DFT results

ScCo4Al8 (space group Immm), Pb substituting for Al (next to 5 Al, 4 Co and 1 Sc), 1 in 16
functional: r²SCAN
lattice parameter a: 5.085 Å
b-axis length: 8.414 Å
c-axis length: 8.476 Å
average nearest-neighbor distance at the 10-coordinate dopant site: 2.762 Å
change in average atomic volume: 2.782 %

Ca2Pd2Au3 intermetallic (space group C2/m)
functional: OFR2
remark: doubtful: it includes the strain energy of another functional's geometry
ΔEf: -0.63 eV atom⁻¹

Ta2Re2W3 intermetallic (space group Cm)
functional: HSE06
ΔEf: -0.19 eV atom⁻¹

In6NAs5 (space group P3m1), neutral As on the In site (AsIn) (site 6 of 6), 36-atom cell, from the pure elements
functional: LDA
remark: doubtful: it includes the strain energy of another functional's geometry
defect formation enthalpy ΔHf: 1.42 eV

Zr4FeCu3 intermetallic (space group P4/mmm), (110) face, 11.3 Å film
functional: r²SCAN
remark: doubtful
surface energy: 1.73 J/m2

zinc indium selenide Zn3In2Se6 (space group R3)
functional: PET-OMat-S+D3(BJ) (machine-learned potential)
volume per atom: 25.3 Å3/atom

manganese platinum palladium arsenide MnPt4PdAs (space group P4/mmm), neutral vacancy on the Pd sublattice (VPd), 28-atom cell, from the pure elements
functional: r2SCAN-L
remark: doubtful: it includes the strain energy of another functional's geometry
defect formation enthalpy ΔHf: 1.20 eV

barium iron lead oxide Ba4Fe3PbO12 (space group Im-3m)
functional: PBEsol+DMFT
max. long-lived d moment (PM state): 3.806 Bohr magnetons
highest instantaneous on-site magnetic moment of the d electrons: 3.959 Bohr magnetons

hexagonal VB2, Li-for-vanadium substitution (Li_V), 1 in 8
functional: PBEsol
near-Fermi-level density of states (DOS, window half-width ≈ 0.4 eV): 0.321 states/eV per atom

SrRuIrSi2 (space group I-4m2), Ag substituting for Ru, 1 in 5
functional: r2SCAN+SOC
substitution energy: 1.77 eV

barium gold gallium germanide BaAu2GaGe (space group P4/nmm)
functional: vdW-DF3-opt2
near-Fermi-level density of states (DOS, window half-width ≈ 0.2 eV): 0.485 states/eV per atom

tantalum niobium germanide TaNb2Ge2 (space group P4/mbm)
functional: PET-MAD-S 1.6 (machine-learned potential)
lowest optical phonon frequency at Γ (imaginary shown as negative): 90.70 cm-1

MgIr2Zn6 intermetallic (space group R-3m)
functional: PET-OMat-S (machine-learned potential)
volume per atom: 14.5 Å3/atom

Pb2MoO5 (space group I4mm)
functional: rev-vdW-DF2
threshold energy for strong absorption (10 per micrometer): 2.421 eV
reflectance at 589 nm: 22.59 %
index of refraction n for 589 nm light: 2.812
extinction coefficient at 589 nm: 0.000
index of refraction n for 193 nm light: 2.376
extinction coefficient at 193 nm: 1.661
measured: Pb2MoO5 (C2/m): refractive index 2.18 (single crystal, at 633 nm)

LaPtAuAl2 (space group P4/nmm)
functional: HSE06
near-Fermi-level density of states (DOS, window half-width ≈ 0.2 eV): 0.503 states/eV per atom

Ga2AlP2Sb (space group Fmmm)
functional: SevenNet-l3i5 (machine-learned potential)
volume per atom: 19.0 Å3/atom

BaRh2Zn intermetallic (space group R3m), (11-20) face, 6.6 Å film
functional: HSE06
work function φ: 2.95 eV

magnesium cadmium zinc sulfide MgCd3Zn2S6 (space group P31m), (10-10) face, 17.9 Å film
functional: vdW-DF-cx
valence band maximum below the vacuum level: 6.11 eV

lithium gallium selenide LiGaSe2 (space group I-42d)
functional: HSE06
D_calc: 4.173 g/cc
mean nearest-neighbour (NN) spacing: 2.448 Å
lattice parameter a: 5.860 Å
c-axis length: 10.88 Å
average nearest-neighbor distance around Se (CN = 4): 2.479 Å
measured: a = 5.861, c = 10.728 Å (powder X-ray diffraction); LiGaSe2 (Pna21): density 4.24 g/cm³ (single crystal, calculated from X-ray cell)

Cd3SSe2 (space group P3m1), In-for-Cd substitution (InCd) (site 3 of 6), 1 in 18
functional: B3LYP
theoretical maximum gap around the Fermi energy: 0.896 eV
theoretical occupied-unoccupied gap: 0.000 eV

AgCu intermetallic (space group R-3m)
functional: rMS-RPBEl
remark: doubtful: it includes the strain energy of another functional's geometry
ΔEf: 0.12 eV atom⁻¹

potassium strontium chromium oxide K2SrCr2O8 (space group R-3m)
functional: HSE06
remark: doubtful
direction-averaged hole mass mh (harmonic mean): 2.723 mₑ

cubic BaSi2, Se-for-Si substitution (SeSi), 1 in 32
functional: HSE06
remark: doubtful
theoretical maximum gap around the Fermi energy: 0.341 eV
theoretical occupied-unoccupied gap: 0.341 eV
measured: undoped BaSi2 (phase not stated): band gap 1.3 eV (indirect, approximate)

ordered HfTaTe0.5Se0.5 (space group Imma)
functional: r2SCAN+SOC
near-Fermi-level density of states (DOS, window half-width ≈ 0.4 eV): 0.559 states/eV per atom